Calculated properties

| Crystal | Symmetry | Case | measured | Functional | Remark | Result |
|---|---|---|---|---|---|---|
| AuCu3 | I4/mmm | +4.5% uniaxial strain along [001] | - | HLE17 | - | average DOS within approximately ±0.2 eV of the Fermi level 0.249 states/eV per atom; average Fermi velocity 12.36 10⁵ m/s |
| La5TlSe4 | I4/m | - | - | PET-OMat-S (machine-learned potential) | without LO-TO splitting | ω_max(Γ) 161 1/cm |
| Sr2Rh2GeSi | P4mm | - | - | r2SCAN meta-GGA | - | volume per atom 25.2 A^3/atom |
| BaCa2ScO4F | I4/mcm | - | - | r2SCAN meta-GGA | doubtful | harmonic average of the effective mass of holes over crystal directions 1.940 m₀ |
| SrTaNO2 | Ima2 | - | SrTaNO2 (perovskite, I4/mcm): optical gap 2.1 eV (powder, from absorption onset wavelength, diffuse reflectance) | HSE06 hybrid DFT | - | computed VBM–CBM gap 1.79 eV |
| Cd5PbS3Se3 | P3m1 | on the lattice of Cd5HgS3Se3 | - | r2SCAN meta-GGA | - | computed minimum vertical band gap 1.613 eV |
| CH3N3O2Se | P-1 | +1.6% biaxial strain in the (010) plane | - | HSE06+D3 | - | computed minimum vertical band gap 5.235 eV |
| Ag2SnGeSi2P6 | P1 | P1 order with 50% unlike pairs | - | DFT-LDA | doubtful: it includes the strain energy of another functional's geometry | E_f -0.04 eV atom⁻¹ |
| RaMoF6 | R-3m | +2% biaxial strain in the (11-20) plane, other dimensions held | - | HSE06 hybrid DFT | - | magnetic moment per atom 0.25 μB per atom |
| MnP-type MoAs | - | -0.75% uniaxial strain along [010] | - | HSE06 hybrid DFT | - | volume per atom 15.8 A^3/atom |
| Zn8Se3Te5 | P3m1 | - | - | revPBE0 | - | computed VBM–CBM gap 2.26 eV |
| Cu2ZnZrSe4 | Aem2 | - | - | PET-OMat-S (machine-learned potential) | - | volume per atom 23.7 A^3/atom |
| NiCu2 | C2/m | at 16 GPa | - | HSE06 hybrid DFT | - | average DOS within approximately ±0.2 eV of the Fermi level 0.338 states/eV per atom |
| Ti2MnPt2CuSn2 | P-4m2 | - | - | r2SCAN meta-GGA | doubtful | volume per atom 16.2 A^3/atom |
| CuPS3 | C2/m | C2/m order with 57% unlike pairs | - | PET-MAD-S 1.6 (machine-learned potential) | - | volume per atom 21.0 A^3/atom |
| Hg4Ag | I4/m | - | - | r2SCAN meta-GGA | - | ρ 13.07 g/cm³; ⟨d⟩ from the Hg site to its 12 NNs 3.209 Å |
| La2PbI2 | R-3m | +1% biaxial strain in the (001) plane, other dimensions held | - | GW (G₀W₀@r2SCAN) | - | computed VBM–CBM gap 0.68 eV |
| TaWCo3Ni3 | Amm2 | - | - | HSE06 hybrid DFT | - | computed VBM–CBM gap 0.00 eV |
| CaBi2GeO6 | R3 | - | - | QSGW | - | computed minimum vertical band gap 5.087 eV; median photon energy of the optical transitions 8.297 eV |
| Zr3NiGe2Si2 | Pmm2 | - | - | r2SCAN meta-GGA | - | volume per atom 17.2 A^3/atom |
| LaSb | F-43m | - | LaSb (NaCl type, Fm-3m): formation enthalpy -70.8 kcal/mol, or -1.54 eV/atom | r2SCAN meta-GGA | - | E_f -0.97 eV atom⁻¹ |
| TaPd | P4/nmm | - | - | r2SCAN meta-GGA | - | average DOS within approximately ±0.2 eV of the Fermi level 0.513 states/eV per atom; average Fermi velocity 5.016 10⁵ m/s |
| LaRu2Zn2C | P4/mmm | - | - | vdW-DF-cx | - | second-order elastic constant C33 251.0 GPa; second-order elastic constant C44 73.11 GPa; Poisson's ratio (Voigt–Reuss–Hill average) 0.261; speed of sound (longitudinal, polycrystalline) 5.808 km s⁻¹; isotropic aggregate VS 3.304 km s⁻¹; Debye characteristic temperature from elastic data 438.5 K |
| HgSnSeTe | Amm2 | - | - | HSE06 hybrid DFT | - | average DOS within approximately ±0.2 eV of the Fermi level 0.312 states/eV per atom |
| YRu2Zn3 | P6/mmm | - | - | DFT-LDA | doubtful: it includes the strain energy of another functional's geometry | E_f -0.19 eV atom⁻¹ |
| FeMn2Ni | P2/m | - | - | DFT (PBEsol) | doubtful | ⟨d⟩ from the Mn site to its 12 NNs 2.467 Å |
| C11b Cr2Al | I4/mmm | at 6 GPa | - | r2SCAN meta-GGA | - | average DOS within approximately ±0.2 eV of the Fermi level 0.773 states/eV per atom; average Fermi velocity 3.040 10⁵ m/s |
| TiGeSeTe3 | Cmc2_1 | - | - | DFT-LDA | doubtful: it includes the strain energy of another functional's geometry | E_f -0.47 eV atom⁻¹ |
| SiI3 | R-3 | - | a = 7.144, c = 22.213 Å (single crystal, 173 K, single-crystal X-ray diffraction) | HSE06+D3 | - | lattice parameter a 7.398 Å; lattice parameter c 23.15 Å; ρ 3.712 g/cm³; mean nearest-neighbor separation 2.413 Å |
| Cu6Pb | R-3m | - | - | HSE06 hybrid DFT | doubtful: it includes the strain energy of another functional's geometry | E_f 0.12 eV atom⁻¹ |
| Ca2MnSe3 | Cmcm | spins alternating (001) planes | - | GW (G₀W₀@HSE06) | - | computed VBM–CBM gap 3.50 eV |
| Ti2Ir | Fd-3m | +1.2% biaxial strain in the (111) plane | - | r2SCAN meta-GGA | - | lattice parameter a 11.68 Å; ρ 9.608 g/cm³; mean nearest-neighbor separation 2.582 Å; smallest first-neighbour distance of iridium 2.563 Å; largest Ir–ligand distance in the first coordination shell 2.620 Å; strain along the (111) plane normal -1.436 % |